Computed values

rhombohedral NaBiF₆ [#148] was studied in PBE0@PBE, where its calculated smallest direct gap equals 6.057 eV.

trigonal HfSSe [#156] was studied in HSE, where its calculated smallest direct gap equals 1.804 eV.

Within r²SCAN, tetragonal Sr₂TiSnO₆ [#123] is found to have a calculated smallest direct gap of 3.292 eV.

NaLiAsPN4 [I-4] (+1.5% uniaxial strain along [001], other dimensions held) was studied in LAK, where its calculated smallest direct gap equals 5.184 eV.

Within GLLB-SC, rhombohedral CdZnSeTe [#160] is found to have a calculated smallest direct gap of 1.307 eV.

Within HSE06@PBE, SiO2 [Cc] (+1.2% shear strain between [100] and [010]) is found to have a calculated smallest direct gap of 7.426 eV. Experiment gives unstrained SiO2 (P42/mnm) an optical gap of 8.75 eV (single crystal, 290 K, optical absorption threshold).

orthorhombic SnSiO₄ [#65] was studied in GGA-PBEsol (remark: doubtful), where its calculated smallest direct gap equals 2.070 eV.

Within RPBE, a two-dimensional (2D) nanosheet of CdMgCl₄ (in-plane strain: +1.6%, biaxial) is found to have a calculated smallest direct gap of 4.157 eV.

Within HSE06@PBE, trigonal AlBiO₄ [#152] is found to have a calculated smallest direct gap of 2.884 eV.

Within HSE06@PBE, trigonal Cd₂SeTe [#156] is found to have a calculated smallest direct gap of 1.003 eV.

Within PBE0@PBE, Mg3CdF8 [Cmmm] (+1.5% uniaxial strain along [100]) is found to have a calculated smallest direct gap of 8.204 eV.

Within r²SCAN, hexagonal InGaO₃ [#194] (under biaxial strain of +1.6% in the (0001) plane) is found to have a calculated smallest direct gap of 2.328 eV. In the lab, unstrained InGaO3 (β-Ga2O3 type, C2/m) shows a band gap of 3.3 eV (approximate).

Within GGA-PBEsol, trigonal InAl₂P₃ [#156] (under biaxial strain of -2.4% in the (0001) plane) is found to have a calculated smallest direct gap of 1.767 eV.

Within GGA-PBEsol, TlCl [Fm-3m] (+2.25% uniaxial strain along [001], other dimensions held) is found to have a calculated smallest direct gap of 2.479 eV. Measurements on unstrained TlCl (Pm-3m) find a smallest direct gap of 3.42 eV.

Al4P3As [Cm] (-1.2% uniaxial strain along [010]) was studied in GLLB-SC, where its calculated smallest direct gap equals 2.687 eV.

rutile GeO2 [P42/mnm] (-0.8% biaxial strain in the (001) plane) was studied in HSE06@PBE, where its calculated smallest direct gap equals 4.013 eV. As measured, unstrained GeO2 (rutile, P42/mnm) has a band gap of 4.6 eV.

Within PBE0@PBE, trigonal MgHgZnTe₃ [#156] (under biaxial strain of -3% in the (0001) plane) is found to have a calculated smallest direct gap of 1.739 eV.

rutile (TiO₂) (uniaxial strain ∥ [001]: +3%) was studied in HSE, where its calculated smallest direct gap equals 3.344 eV. Measurements on unstrained TiO2 (rutile, P42/mnm) find a smallest direct gap of 3.2 eV.

Within HSE, CdZnO2 [P3m1] (-1% biaxial strain in the (0001) plane) is found to have a calculated smallest direct gap of 0.889 eV.

trigonal CaSnPbCl₆ [#149] ((0001) in-plane biaxial strain of +2.4%, no out-of-plane cell relaxation) was studied in HSE06@PBE, where its calculated smallest direct gap equals 3.739 eV.

Within HSE06@PBE, tetragonal B₂S₂Te [#109] is found to have a calculated smallest direct gap of 2.719 eV.

CsO [Immm] (+1% biaxial strain in the (100) plane) was studied in AM05, where its calculated smallest direct gap equals 1.938 eV.

tetragonal SrPbBr₄ [#129] (P = 4 GPa) was studied in rev-vdW-DF2, where its calculated smallest direct gap equals 2.270 eV.

monoclinic GeSi₅N₈ [#6] (under biaxial strain of -1.5% in the (010) plane) was studied in LDA, where its calculated smallest direct gap equals 4.001 eV.